Simulation summary

Calculations on cinnabar-type mercury(II) selenide (P3<sub>2</sub>21) ((11-20)-plane biaxial strain: +3%) with DFT-LDA yield a mean atomic volume of 25.0 Å^3/atom. Experiment gives unstrained HgSe (F-43m) a volume of 28.07 Å³/atom (diffraction).
With GGA-PBEsol, we obtain for Ba1 Cu2 Ni3 (P6/mmm) an E<sub>form</sub> of 0.04 eV atom⁻¹.
Calculations on cubic double perovskite strontium aluminum niobate ((111)-plane biaxial strain: +3%) with GGA-PBEsol (remark: without LO-TO splitting) yield a top zone-centre optical mode of 788 cm⁻¹.
Calculations on Al1 As2 Ga4 Sb3 (Imm2) with SevenNet-0 (machine-learned potential) yield a mean atomic volume of 27.4 Å^3/atom.
With r²SCAN, we obtain for Bi1 O2 Y2 (I4/mmm) (under biaxial strain of +2.4% in the (100) plane, other dimensions fixed) a lowest Γ-point phonon frequency excluding acoustic modes (imaginary reported as negative) of 45.14 cm⁻¹.
With AM05, we obtain for Mn3 Pt1 (Pm-3m) a mean density of states in a window of roughly ±0.2 eV centred on E<sub>F</sub> of 1.281 states/eV per atom, an average Fermi velocity of 3.342 10⁵ m/s, an electron spin polarization in an energy window around E<sub>F</sub> of 15.30 % and a largest on-site spin moment of 0.511 Bohr magnetons. When it is measured, the ordered moment is 3 μB (for Mn, give or take 0.3, at 77 K, by neutron diffraction, on a powder).
With r²SCAN, we obtain for ordered BeTe<sub>0.25</sub>Se<sub>0.75</sub> (Amm2) a lowest Γ-point phonon frequency excluding acoustic modes (imaginary reported as negative) of 36.51 cm⁻¹, an average high-frequency dielectric constant of 5.702 and a mean long-wavelength refractive index of 2.388.
With vdW-DF-cx, we obtain for Ag2 Ca1 Ga1 (R-3m) (remark: doubtful: it relaxed to a cell whose proportions differ from the given one's by over 8%) a mean atomic volume of 20.5 Å^3/atom.